Simulation summary

Task: estimate the WC result for Pd5AuP [P4/mmm].
Answer: volume per atom 15.1 Å³ per atom

Q: What does DFT (PBEsol) give for cadmium mercury oxide (Cd5HgO6) [C2/m, no. 12] (+0.8% biaxial strain in the (001) plane)?
A: The volume per atom is 13.3 Å³ per atom.

Task: estimate the DFT (r2SCAN) result for PbHg2Te3 [P-3m1] (at 3 GPa).
Answer: volume per atom 28.6 Å³ per atom

Task: estimate the PET-OMat-S (machine-learned potential) result for tetragonal zircon BiVO4 [I41/amd].
Answer: volume per atom 14.9 Å³ per atom
Measurements on it find a volume of 14.63 Å³/atom (diffraction).

Task: estimate the DFT (LDA) result for WMoCo2 [P4/mmm].
Answer: volume per atom 12.3 Å³ per atom

Q: What does DFT (PBEsol) give for CdHg2Te3 [P-3m1]?
A: The volume per atom is 27.1 Å³ per atom.

Q: What does DFT (PBEsol) give for scheelite GeO4Zr (-0.5% biaxial strain in the (001) plane)?
A: The volume per atom is 10.3 Å³ per atom.
Experimentally, unstrained GeO4Zr (I41/a) has a volume of 10.41 Å³/atom (diffraction).

Task: estimate the rev-vdW-DF2 result for CrH4I2O2 [Pmna, no. 53] (at 2.5 GPa).
Answer: volume per atom 15.0 Å³ per atom

Q: What does hybrid DFT (HSE06) give for Ga4B3P7 [R3]?
A: The volume per atom is 16.1 Å³ per atom.

Q: What does DFT (PBEsol) give for the Nb-Fe-Ni compound Nb2Fe3Ni [R-3m, no. 166] (spins parallel)?
A: The volume per atom is 12.5 Å³ per atom.

Task: estimate the PET-OMAD-S (machine-learned potential) result for platinum aluminum oxide (PtAlO4) [Cmmm, no. 65].
Answer: volume per atom 9.9 Å³ per atom

Task: estimate the PET-OMat-S (machine-learned potential) result for Au4CuBi4 [I-42m] (at 4 GPa).
Answer: volume per atom 23.6 Å³ per atom

Task: estimate the r²SCAN+D3(BJ) result for vanadium germanide (VGe2) [I4/mmm, no. 139].
Answer: volume per atom 14.2 Å³ per atom

Q: What does rVV10 give for C3H6N10Se3 [P1, no. 1] (at 2 GPa)?
A: The volume per atom is 11.0 Å³ per atom.

Q: What does MACE-MPA-0 (machine-learned potential) give for PtSiGe [P4/nmm]?
A: The volume per atom is 17.5 Å³ per atom.

Q: What does PET-OMat-S (machine-learned potential) give for the Ru-Co-Al compound Ru2CoAl3 [P4/mmm, no. 123]?
A: The volume per atom is 13.0 Å³ per atom.

Task: estimate the rev-vdW-DF2 result for C2N2 [Pbca].
Answer: volume per atom 16.3 Å³ per atom

Q: What does MACE-MPA-0 (machine-learned potential) give for lead tin selenide (Pb3SnSe4) [Cmmm, no. 65]?
A: The volume per atom is 29.6 Å³ per atom.

Task: estimate the DFT (PBEsol) result for the Ir-Cu-Ni compound Ir4CuNi3 [P-1, no. 2].
Answer: volume per atom 12.6 Å³ per atom

Q: What does DFT (r2SCAN) give for V4Mo3Cu [P4/mmm]?
A: The volume per atom is 14.0 Å³ per atom.

Q: What does DFT (PBEsol) give for the Hf-Cu-Zn compound HfCu4Zn [F-43m, no. 216]?
A: The volume per atom is 13.3 Å³ per atom.

Task: estimate the DFT (PBEsol) result for K2LaNb5O15 [P4/mbm] (-3.6% biaxial strain in the (001) plane).
Answer: volume per atom 12.7 Å³ per atom

Task: estimate the optB86b-vdW result for tetradymite-type Bi2Te2Se [R-3m] (+4.5% uniaxial strain along [11-20]).
Answer: volume per atom 33.0 Å³ per atom

Task: estimate the DFT (r2SCAN) result for A15 GeV3 (+1.5% uniaxial strain along [110]).
Answer: volume per atom 13.3 Å³ per atom
In the lab, unstrained GeV3 (Pm-3n) shows a volume of 13.65 Å³/atom (diffraction).

Q: What does DFT (r2SCAN) give for yttrium lutetium chromium oxide (YLuCr2O8) [I-4m2, no. 119] (spins alternating (001) planes)?
A: The volume per atom is 13.0 Å³ per atom.

Task: estimate the DFT (r2SCAN) result for Ru3Ni2 [R-3m].
Answer: volume per atom 12.6 Å³ per atom

Task: estimate the DFT (PBEsol) result for PbSnO3 [Fd-3m] (at 4 GPa).
Answer: volume per atom 14.5 Å³ per atom
When PbSnO3 (Fd-3m) at ambient pressure is measured, the volume is 15.39 Å³/atom (diffraction).

Q: What does r²SCAN+D3(BJ) give for C2Cl6CuO6S2 [P-1, no. 2]?
A: The volume per atom is 16.4 Å³ per atom.

Q: What does SevenNet-l3i5 (machine-learned potential) give for Pb5Sn2Se2Te5 [R3m]?
A: The volume per atom is 33.1 Å³ per atom.

Task: estimate the PET-MAD-S 1.6 (machine-learned potential) result for gold lithium antimonide (Au2LiSb) [P4/mmm, no. 123].
Answer: volume per atom 18.9 Å³ per atom

Task: estimate the DFT (PBEsol) result for cobalt silicide (Co2Si) [P-62m, no. 189].
Answer: volume per atom 10.4 Å³ per atom
Measurements on Co2Si (Pnma) find a volume of 10.89 Å³/atom (diffraction).

Q: What does HSEsol give for the Pt-Co-Ni compound PtCo3Ni [R3m, no. 160] (+0.75% uniaxial strain along [010])?
A: The volume per atom is 12.3 Å³ per atom.